C6H15Cl3N3Sc (P21/m): calculated and measured properties

Volume: calculated: r2SCAN+rVV10 10.95 Å³/atom | measured: 11.37 Å³/atom (150 K, diffraction)